Computed values

Calculations on GeC3Cl (space group No. 164) with r²SCAN yield a computed band-gap energy of 0.00 eV.
With r²SCAN, we obtain for the (100) surface of SrPtO2 (space group Pmmm) a surface energy σ of 0.64 J m-2.
With r²SCAN, we obtain for Li4Nd3Ge4 (110) (space group No. 71) an electron work function of 3.20 eV.
Calculations on Mo4C15O4N3Cl8 (space group Amm2) (wavelength: 633, thickness: 10) with r2SCAN, from the optical spectrum yield an intraband plasma frequency of 3.60 eV.
Calculations on scheelite hafnium germanate with HSE yield a lattice thermal conductivity along the a axis at 300 K from the Boltzmann transport equation with HSE06 of 13.75 W m-1 K-1, a lattice contribution to the thermal conductivity along b at 300 K (Boltzmann transport, HSE06 hybrid functional) of 13.75 W m-1 K-1, a lattice part of the thermal conductivity parallel to c at 300 K (Boltzmann transport theory, HSE06 hybrid DFT) of 9.59 W m-1 K-1, a Λ_50 at 300 K (phonon BTE, HSE06) of 55.3 nm, a direction-averaged LTC in the isotopically pure limit at 300 K (phonon BTE at the HSE06 level) of 12.48 W m-1 K-1 and a 4-phonon scattering normalised by total scattering for heat-transporting modes at 300 K (phonon Boltzmann equation, HSE06 hybrid DFT) of 2.1 %.
With r2SCAN, without spin-orbit coupling, over all directions, we obtain for Ca3Al2Ge3O12 (space group No. 142) a CBM effective mass of 0.43 m₀.
With perturbation theory (r2SCAN), we obtain for LiMoO2 (space group P-1) (temperature: 900, bands: hse06, carriers: holes, doping: 19) a high-frequency dielectric constant ε_∞ used in the AMSET calculation of 9.2.
With r2SCAN+U+rVV10, we obtain for Cs3MnBr5 (space group No. 140) a V/N of 38.4 Å3/atom. In the lab, Cs3MnBr5 (I4/mcm) shows a volume of 39.83 Å³/atom (diffraction).
With Boltzmann equation in PET-OMat, on a structure that the potential relaxed and DFT didn't, we obtain for PbNd3MgSb3O14 (space group No. 166) (temperature: 300) a κ_C/(κ_P + κ_C) at 300 K (phonon BTE, ML potential) of 24.00 %, a four-phonon scattering fraction for heat-carrying phonons at 300 K (BTE, MLIP) of 15.0 %, a MFP below which phonons contribute 50% of κ_lat at 300 K (ML potential, BTE) of 7.1 nm, a lattice thermal conductivity κ_a at 300 K (Boltzmann transport, ML potential) of 2.06 W m-1 K-1, a lattice thermal conductivity along the b axis at 300 K from the Boltzmann transport equation with a machine-learning potential of 2.06 W m-1 K-1 and a c-axis lattice thermal conductivity at 300 K from the Boltzmann transport equation with a machine-learned potential of 1.92 W m-1 K-1.
With r²SCAN, we obtain for Ni2Al3Ge (space group No. 224) a formation energy from the elements of -0.44 eV atom⁻¹.
With r²SCAN, we obtain for Hf3Co3SnSb2 (space group No. 44) (remark: the magnetic order is undecided) a magnetic moment of 0.00 μB/atom.
With r2SCAN+D4, we obtain for Cu4Zn3As2 (space group No. 139) a formation energy from the elements of 0.02 eV atom⁻¹.